Simulation summary

barium platinum silver nitride Ba2PtAgN (#123)
functional: SevenNet-0 (machine-learned potential)
volume per atom: 28.4 Å³/atom

BaPt2Zn2 (I4/mmm), at 3 GPa
functional: r²SCAN+SOC
volume per atom: 20.2 Å³/atom

Zn2Si (P-3m1)
functional: MACE-MPA-0 (machine-learned potential)
remark: doubtful: it relaxed to a cell whose proportions differ from the given one's by over 8%
volume per atom: 15.1 Å³/atom

silver sulfide AgS (#12)
functional: AM05
volume per atom: 18.9 Å³/atom

Au4AgIn (C2/m), -0.8% uniaxial strain along [001]
functional: r²SCAN
volume per atom: 18.1 Å³/atom

Ca2Sn2SbP (P4mm)
functional: mBEEF
volume per atom: 29.1 Å³/atom

intermetallic Fe2NiPd (#12)
functional: GGA-PBEsol
volume per atom: 12.1 Å³/atom

scandium titanium boride ScTiB4 (#71)
functional: r²SCAN
volume per atom: 9.2 Å³/atom

YHBr2 (#194)
functional: PET-MAD-S 1.6+D3(BJ) (machine-learned potential)
volume per atom: 22.0 Å³/atom

hafnium zirconium tin arsenide HfZrSn2As2 (#99)
functional: SevenNet-l3i5 (machine-learned potential)
volume per atom: 21.1 Å³/atom

tantalum gallium carbide Ta2GaC (#160)
functional: GGA-PBEsol
volume per atom: 14.0 Å³/atom

SrIrZn2 (R3m)
functional: LDA
volume per atom: 20.9 Å³/atom

Al3GaS4Se2 (#8)
functional: GGA-PBEsol
volume per atom: 24.1 Å³/atom

B19 MoPt, -1.6% biaxial strain in the (010) plane
functional: HSE06
volume per atom: 14.6 Å³/atom

Sc6As2PS3 (#12)
functional: LDA
volume per atom: 17.7 Å³/atom

aluminum telluride AlTe (#225)
functional: HSE06
volume per atom: 24.5 Å³/atom

intermetallic HfTiMoZn (#216)
functional: AM05
volume per atom: 16.4 Å³/atom

Ga4PAs2Sb (#160)
functional: MS0
volume per atom: 23.8 Å³/atom

intermetallic Ti3Pt4 (#139), -1.6% uniaxial strain along [100]
functional: HSE06
volume per atom: 15.8 Å³/atom

rhombohedral KNbO3 (R3m), +3% uniaxial strain along [11-20]
functional: PET-MAD-S 1.6 (machine-learned potential)
volume per atom: 13.3 Å³/atom
experimental value: unstrained KNbO3 (P4mm): volume 12.98 Å³/atom (diffraction)

In2Al2PSb3 (#156)
functional: r²SCAN
volume per atom: 29.8 Å³/atom

InGaPAs (#160)
functional: r²SCAN
volume per atom: 24.3 Å³/atom

zirconium indium silicide Zr3In2Si (#123)
functional: HSE06
volume per atom: 20.4 Å³/atom

Ga2Se2Te (#109), -3% biaxial strain in the (110) plane
functional: HSE06
volume per atom: 28.4 Å³/atom
experimental value: unstrained Ga2Se2Te (I41md): volume 28.26 Å³/atom (diffraction)

yttrium indium bismuth oxide Y6InBiO2 (#225)
functional: r²SCAN
volume per atom: 21.9 Å³/atom

Ge (#12)
functional: HSE06
volume per atom: 23.9 Å³/atom
experimental value: Ge (Fd-3m): volume 22.64 Å³/atom (298 K, diffraction)

intermetallic SrCaAl (#129)
functional: PET-MAD-S 1.6 (machine-learned potential)
volume per atom: 36.0 Å³/atom

GeSSe (#65)
functional: HSE06+D3(BJ)
volume per atom: 24.5 Å³/atom

V2CGe (#194), at 6 GPa
functional: HSE06
volume per atom: 11.2 Å³/atom

lithium titanium rhodium germanide LiTiRhGe (#216)
functional: MS2
volume per atom: 13.6 Å³/atom

intermetallic Co2NiRu5 (#139)
functional: GGA-PBEsol
volume per atom: 12.2 Å³/atom

Pb5SnSe3Te3 (#156)
functional: GGA-PBEsol
volume per atom: 30.5 Å³/atom